Crystal  Symmetry  System  Theory  Remark  Highest zone-center phonon frequency [cm-1]  measured
hexagonal Cs₂WO₃  P6̄2c  -  PET-OMAD-S (machine-learned potential)  without LO-TO splitting  895  -
monoclinic ordered CdSnP₀.₅Sb₁.₅  C2  -  MACE-MPA-0+D3(BJ) (machine-learned potential)  without LO-TO splitting  289  -
monoclinic GeSiO₃  P2/c  -  SevenNet-0 (machine-learned potential)  without LO-TO splitting  1088  -
cubic Cd₃In  Pm3̄m  +0.8% (001) biaxial strain  PBEsol  without LO-TO splitting  122  -
rhombohedral ordered Cd₀.₄Zn₀.₆S₀.₆Se₀.₄  R3̄m  -  MACE-MPA-0 (machine-learned potential)  without LO-TO splitting  255  -
tetragonal Ag₆ZnGa  P4/mmm  -  PBEsol  without LO-TO splitting  178  -
monoclinic C₁₀F₄N₄S₄  P2₁/c  -  r2SCAN+D3(BJ)  without LO-TO splitting  1607  -
hcp Cu  P63/mmc  +4.5% biaxial strain in the (0001) plane  MACE-MPA-0 (machine-learned potential)  without LO-TO splitting  235  -
tetragonal zinc zirconate  I4/mcm  -  rigid-ion Morse (force field)  without LO-TO splitting  1034  -
hexagonal Mo₄GeC₂P  P6̄m2  -  PET-OMat-S (machine-learned potential)  without LO-TO splitting  566  -
tetragonal TaPd₈  I4/mmm  -  SevenNet-0 (machine-learned potential)  without LO-TO splitting  193  -
fluorite-type silica  -  -  PBEsol  without LO-TO splitting  608  SiO2 (P42/mnm): highest zone-centre phonon = 966.2 cm⁻¹ (Raman)
orthorhombic AgHg₂InS₄  Pmn2₁  -  MACE-MPA-0+D3(BJ) (machine-learned potential)  without LO-TO splitting  301  -
Li9Mg2GeO3  P-3m1  -  MACE-MPA-0 (machine-learned potential)  without LO-TO splitting  598  -
cubic NbCoNiAl  F4̄3m  -  revTPSS  doubtful: the cell isn't fully relaxed; without LO-TO splitting  319  -
Co4CuSe8  F-43m  -  PET-OMat-S (machine-learned potential)  without LO-TO splitting  257  -
monoclinic CuMn₂Se₄  C2/m  -  MACE-MPA-0 (machine-learned potential)  without LO-TO splitting  211  -
monoclinic ordered Cs₂Mg₀.₅Cd₀.₅Sn  C2/m  -  PBEsol  without LO-TO splitting  286  -
CdGeTeO6  P312  -  SevenNet-l3i5 (machine-learned potential)  without LO-TO splitting  667  -
cubic AgInSn  F4̄3m  -  PET-OMat-S (machine-learned potential)  without LO-TO splitting  118  -
tetragonal CaCu₄Sb₂  P4₂/mnm  -  PET-MAD-S 1.6 (machine-learned potential)  without LO-TO splitting  211  -
orthorhombic ordered Hf₀.₅Ti₂.₅GaO  Amm2  -  MACE-MPA-0 (machine-learned potential)  without LO-TO splitting  428  -
CsMg2Sn2As3  Pmmm  -  PET-MAD-S 1.6 (machine-learned potential)  without LO-TO splitting  273  -
tetragonal ordered Mg₃Ga₀.₅Al₀.₅  P4/mmm  -  PET-OMAD-S (machine-learned potential)  without LO-TO splitting  266  -
triclinic C₂₀H₈I₂Mn₂O₈S₂  P1̄  -  rVV10  without LO-TO splitting  3142  -
tetragonal Sc₃HfAg₄  P4/mmm  -  PBEsol  without LO-TO splitting  216  -
tetragonal FePt₂Ga  I4/mmm  -  PBEsol  without LO-TO splitting  227  -
tetragonal Mn₂PdAuSb₂  P4̄m2  -  MACE-MPA-0 (machine-learned potential)  without LO-TO splitting  168  -
MoMn2AlB4  Pmmm  -  PBEsol  without LO-TO splitting  897  -
orthorhombic Hg₃SnSe₃Te  Amm2  -  MACE-MPA-0 (machine-learned potential)  without LO-TO splitting  123  -
rhombohedral AgVF₆  R3̄  -  WC  without LO-TO splitting  631  -
rhombohedral ordered Cd₀.₂Hg₀.₄Zn₀.₄S  R3m  -  PBEsol  without LO-TO splitting  332  -